Calculated properties

Q: What does MACE-MPA-0 (machine-learned potential) give for Fe<sub>2</sub>Co<sub>9</sub>Pd (space group P3m1) (uniaxial [0001] strain of -1%)?
A: The energy relative to the unstrained cell is 1.043 meV/atom and the uniaxial stress, positive in tension is -2.881 GPa.

Task: estimate the HSE06 result for PbSnMgTe3 (space group Imm2).
Answer: lattice constant a 4.423 Å, lattice constant b 6.343 Å, lattice constant c 13.30 Å, density 6.525 g/cm³, mean distance to the nearest neighbour 3.047 Å and shortest distance from Sn to its first shell of neighbours 3.077 Å

Q: What does PBEsol give for PdNiSn (space group P4/nmm)?
A: The density of states within about 0.2 eV of the Fermi level is 0.261 states/eV per atom.

Task: estimate the HSE06+D3(BJ) result for Si2S3Se (space group Fmm2) (at 12 GPa).
Answer: volume 14.6 Å³/atom

Task: estimate the r²SCAN+D3(BJ) result for Sr<sub>2</sub>NF (space group Fd-3m).
Answer: mean electron mass 0.39 m_e

Task: estimate the r²SCAN result for Cd2HgZnS4 (space group Pm).
Answer: volume 24.0 Å³/atom

Task: estimate the HSE06 result for AcMnTeO6 (space group P-31c).
Answer: net moment 0.44 μB/atom

Q: What does HSE06+D3 give for CO<sub>2</sub> (space group Pbcn)?
A: The longest distance from C to its first shell of neighbours is 1.162 Å.

Task: estimate the MACE-MPA-0 (machine-learned potential) result for CoGe2 (space group Cmce) (+4.5% biaxial strain in the (100) plane, other dimensions held).
Answer: energy relative to the unstrained cell 47.77 meV/atom and mean in-plane stress, positive in tension 10.13 GPa

Q: What does SevenNet-l3i5 (machine-learned potential) give for Ba7In3O2 (space group Cmmm)?
A: The energy of formation is -1.11 eV/atom.

Q: What does LDA give for TaIr (space group Pm-3m)?
A: The volume is 15.7 Å³/atom.
In experiments on TaIr (Pmma), the volume is 15.47 Å³/atom (diffraction).

Task: estimate the PBEsol+DMFT result for MoMnAs (space group P4/nmm) (uniaxial [100] strain of -3%).
Answer: largest lasting moment of a d shell in the paramagnet 2.962 μB and largest instantaneous moment of a d shell 3.266 μB

Q: What does HSE06 give for SrCa4MgO6 (space group C2/m)?
A: The calculated smallest direct gap is 5.737 eV and the median energy of the optical transitions is 11.18 eV.

Task: estimate the MACE-MPA-0 (machine-learned potential) result for KMg4Sb3 (space group R-3m) (remark: without LO-TO splitting).
Answer: top optical phonon 275 cm-1

Task: estimate the HSE06 result for V<sub>7</sub>Co (space group Im-3m).
Answer: density of states within about 0.2 eV of the Fermi level 0.880 states/eV per atom

Task: estimate the HSE12 result for CuAg<sub>4</sub> (space group Immm).
Answer: calculated band gap 0.00 eV